C9H9ClO3 (P21): calculated and measured properties

Volume: calculated: r²SCAN+D3(BJ) 9.918 Å³/atom; r²SCAN+rVV10 9.78 Å³/atom; rVV10 9.916 Å³/atom | experiment: 10.29 Å³/atom (122 K, diffraction)